According to PBE0, Cr5Ge3 (I4/mcm) has a volume of 15.7 Å³/atom.
According to rev-vdW-DF2, perovskite KZnF3 (Pm-3m) has a formation energy of -2.67 eV/atom.
When Hg3Cs2I8 (Cm) is measured, the volume is 45.23 Å³/atom (294 K, diffraction). According to BLYP, Hg3Cs2I8 (Cm) (remark: it relaxed far from the starting structure) has a volume of 63.3 Å³/atom.
Experiment gives MnNa2Ge2Se6 (I4/mcm) a = 7.772, c = 19.077 Å (153 K, diffraction). According to B3LYP, MnNa2Ge2Se6 (I4/mcm) has a lattice constant a of 8.241 Å and a lattice constant c of 19.553 Å.
According to LAK, NiSO4·H2O (C2/c) (remark: in its own antiferromagnetic order) has a net magnetic moment of 0.00 μB/atom.
As measured, BeI2 (I41/acd) has a volume of 33.01 Å³/atom (diffraction). At the r²SCAN+rVV10 level, BeI2 (I41/acd) shows a volume of 33.0 Å³/atom.
Measurements on ZnTa2O6 (Pbcn) find a band gap of 4.36 eV. At the B3LYP level, zinc tantalate (P4_2/mnm) shows a theoretical least direct gap of 4.70 eV.
At the HSE06+D3 level, h-lutetium manganite (P6_3cm) shows an elastic constant C33 of 377 GPa, an elastic constant C44 of 111 GPa and an elastic constant C66 of 60.1 GPa.
At the revTPSS level, Nb4AlC3 (P63/mmc) shows an elastic constant C33 of 361 GPa, an elastic constant C44 of 172 GPa and an elastic constant C66 of 156 GPa.
At the HSE level, Ba2RbP5O15 (Pc) shows a theoretical band gap of 7.12 eV.
Measurements on Y3Sc2Al3O12 (Ia-3d) find a volume of 11.55 Å³/atom (diffraction). At the PBE0 level, YSAG (yttrium scandium aluminum garnet) shows a volume of 11.7 Å³/atom.
According to PBE+U, 2-manganese tetraphosphide has a spin moment of Mn of 4.26 μB.
At the r²SCAN+D4 level, YAG (Y3Al5O12) (Ia-3d) (remark: the highest of several) shows a LO phonon at Γ of 862 cm⁻¹.
According to OFR2, AuBe5-type Ni5Zr (F-43m) has a spin moment of Zr of 0.02 μB and a spin moment of Ni of 0.37 μB.
Experiment gives SnAg8Se6 (Pmn21) a band gap of 0.8 eV (powder, optical absorption). According to r²SCAN0, β-SnAg8Se6 (remark: it relaxed far from the starting structure) has a theoretical band gap of 1.64 eV.
According to r²SCAN, euclase (BeAlSiO5H) has a cohesive energy of 5.97 eV per atom.
According to r²SCAN0, sodium trititanate (P2_1/m) (remark: without LO-TO splitting) has a highest zone-center phonon frequency of 957 cm-1.
When Cu2GeS3 (Cc) is measured, the formation enthalpy is -213.7 kJ/mol (298 K, EMF). At the RPBE level, monoclinic copper germanium sulfide shows a formation energy of -0.27 eV/atom.
Measurements on Cu3BiS3 (P212121) find a smallest direct gap of 1.18 eV (film, 80 K, optical absorption onset). According to rev-vdW-DF2, wittichenite Cu3BiS3 has a theoretical least direct gap of 0.86 eV.
In experiments on UB4 (P4/mbm), a = 7.075, c = 3.979 Å (UB4 type, X-ray diffraction). At the SCAN level, uranium tetraboride (P4/mbm) shows a lattice constant a of 7.002 Å and a lattice constant c of 3.951 Å.
When Sb2S3 (Pnma) is measured, the bulk modulus is 26.9 GPa. According to optB88-vdW, Reuss's bound, as under hydrostatic pressure, stibnite antimony trisulfide (Pnma) has a bulk modulus of 26 GPa.
At the revPBE+D3 level, Ni2NbAl (Fm-3m) shows a volume of 12.8 Å³/atom.
Experimentally, Fe2B (I4/mcm) has an ordered moment of 1.9 μB (tetragonal CuAl2-type, for Fe). According to LDA, CuAl2-type diiron boride has a spin moment of Fe of 1.25 μB.
Experiment gives SmScO3 (Pnma) a volume of 12.70 Å³/atom (diffraction). At the RPBE level, SmScO3 (Pnma) shows a volume of 13.3 Å³/atom.
At the LDA level, manganese germanium diphosphide chalcopyrite shows a lattice constant a of 5.227 Å and a lattice constant c of 10.215 Å.
Experimentally, Ba6Al4B14O33 (P-1) has a volume of 12.44 Å³/atom (290 K, diffraction). According to RPBE, Ba6Al4B14O33 (P-1) has a volume of 13.5 Å³/atom.
According to r²SCAN+D4, Lu (P63/mmc) has a spin moment of Lu of 0.32 μB.
Measurements on YbAs (Fm-3m) find a formation enthalpy of -61.8 kcal/mol, or -1.34 eV/atom (NaCl structure). According to r²SCAN, NaCl-type ytterbium arsenide has a formation energy of -1.41 eV/atom.
According to optB88-vdW, Au2LaGe2 (I4/mmm) has a formation energy of -0.60 eV/atom.
As measured, TaSi2 (P6422) has a = 4.77, c = 6.55 Å. According to RPBE, hexagonal tantalum disilicide has a lattice constant a of 4.829 Å and a lattice constant c of 6.625 Å.
At the GGA-PBE level, RhSn2 (I4/mcm) shows a formation energy of -0.38 eV/atom.
At the HSE level, Ni3Ce7 (P6_3mc) shows a spin moment of Ce of 1.08 μB.